Q: What does GFN1-xTB (tight binding) give for a neutral Si vacancy (site 5 of 6) in monoclinic C1 Ge3 Si6 (Cm) (supercell size: 30 atoms)?
A: The theoretical highest occupied to lowest unoccupied eigenvalue gap is 0.000 eV.

Task: estimate the r²SCAN result for Si-site Sb (site 5 of 5) in monoclinic Mo2 Ni1 Pt4 Si5 (Pm) (1 out of 10).
Answer: substitutional energy 0.73 eV

Q: What does PBE+D3(BJ) give for a sheet of MnBi2Te4 (R-3m) (2 layers)?
A: The E_vac − E_CBM is 4.10 eV.

Q: What does PET-MAD-S 1.6 (machine-learned potential) give for rhombohedral Al1 In1 S3 (R32)?
A: The Hill shear modulus is 40.19 GPa, the isotropic Young's modulus in the Voigt–Reuss–Hill (VRH) scheme is 105.2 GPa, the single-crystal elastic constant C11 is 153.4 GPa, the single-crystal elastic constant C12 is 73.40 GPa, the single-crystal elastic constant C13 is 56.82 GPa and the single-crystal elastic constant C33 is 146.0 GPa.

Q: What does GGA-PBE give for N-site C (next to 6 Ti) in tetragonal Hf1 N4 Ti3 (P4/mmm) (6.25% C doping)?
A: The cell parameter a is 3.074 Å, the unit-cell edge length c is 8.691 Å, the average bond length at the dopant site (6 nearest neighbors) is 2.115 Å and the change in cell volume per atom is 0.303 %.

Q: What does GGA-PBE give for a (11-20) slab of rhombohedral Cd1 Sb2 Sn1 (R3m) (9.3 Å thick) (remark: doubtful: it includes the strain energy of another functional's geometry)?
A: The specific surface energy is 0.30 J m⁻².

Q: What does GGA-PBE give for Si-site B (site 2 of 2) in 4H-SiC (P63mc) (1 out of 16) (remark: doubtful: it includes the strain energy of another functional's geometry)?
A: The substitutional energy is 2.39 eV.

Q: What does SevenNet-l3i5 (machine-learned potential) give for a neutral Al-on-Ag antisite in AgAl (P-6m2) (36-atom cell, Al-rich)?
A: The E_form is 0.14 eV.

Q: What does r²SCAN give for the (001) surface of SrSi2 (P4132) (8.2 Å film)?
A: The specific surface energy is 0.93 J m⁻².

Task: estimate the GGA-PBEsol result for a neutral Ca vacancy in orthorhombic Ca1 Hg1 (Cmmm) (32-atom supercell at +1% (110) epitaxial strain).
Answer: density of states within about 0.4 eV of the Fermi energy 0.642 states/eV per atom

Q: What does PET-OMat-S (machine-learned potential) give for a (010) slab of monoclinic Fe1 La2 O2 S2 (C2/m) (3.9 Å thick)?
A: The specific surface energy is 0.71 J m⁻².

Task: estimate the LDA result for a freestanding sheet of 2H-TaS2 (number of layers: 1) (remark: doubtful: it includes the strain energy of another functional's geometry).
Answer: formation energy from the elements -1.16 eV atom⁻¹

Task: estimate the GGA-PBE result for a neutral As vacancy (site 3 of 5) in monoclinic Al1 As5 In4 (Cm) (supercell size: 30 atoms).
Answer: theoretical widest band gap in the vicinity of the Fermi level 0.360 eV and theoretical highest occupied to lowest unoccupied eigenvalue gap 0.000 eV

Task: estimate the PET-OMat-S (machine-learned potential) result for the (110) surface of Ru2FeSi (Fm-3m) (8.3 Å film).
Answer: specific surface energy 2.14 J m⁻²

Q: What does r²SCAN give for a neutral Cd-on-Mg antisite defect in rhombohedral Cd1 Mg1 O6 Sn2 (R3) (vs. pure elements, 40 atoms/cell) (remark: doubtful)?
A: The E_form is 3.59 eV.

As measured, Ti (P63/mmc) has a mean surface energy of 1.7 J/m².
Q: What does GGA-PBEsol give for the (0001) surface of Ti (P6/mmm) (12.1 Å film)?
A: The specific surface energy is 2.04 J m⁻².

Q: What does r²SCAN give for monoclinic Al2 Ga4 N5 P1 (C2) (remark: doubtful)?
A: The hole effective mass mh* harmonically averaged over directions is 0.435 m₀.

Task: estimate the GGA-PBEsol result for a neutral Sb-on-As antisite defect in CuPt-type Ga2AsSb (vs. pure elements, 28 atoms/cell).
Answer: E_form 0.28 eV

Task: estimate the AM05 result for a (010) slab of orthorhombic Cr1 Fe1 Te2 (Imm2) (5.7 Å thick).
Answer: work function 4.47 eV

Q: What does MACE-MPA-0 (machine-learned potential) give for O-site N in tetragonal Ca4 O1 P2 (I4/mmm) (1 out of 5)?
A: The substitutional energy is 4.09 eV.

In the lab, GaSe (R3m) shows a band gap of 3.0 eV (film, doped, 2 layers, 77 K, Scanning tunnelling spectroscopy).
Q: What does r2SCAN+rVV10 give for a freestanding sheet of 3R-GaSe (4-layer-thick film)?
A: The theoretical bandgap is 1.52 eV.

Q: What does LDA give for a (100) slab of monoclinic Co3 Cu2 Ni1 (C2/m) (8.3 Å thick)?
A: The specific surface energy is 2.73 J m⁻².

Task: estimate the GGA-PBEsol result for the (001) surface of CoPdSi2 (P21) (13.8 Å film).
Answer: nearest-neighbor distance averaged over all atoms 2.330 Å, z_max − z_min of the slab's atomic positions 12.79 Å and minimum nearest-neighbour distance 2.245 Å

Q: What does r²SCAN give for a neutral Ta vacancy (next to 5 Al, 7 Cu and 4 Ta) in orthorhombic Al1 Cu1 Ta1 (Amm2) (vs. pure elements, 36 atoms/cell)?
A: The E_form is 3.13 eV.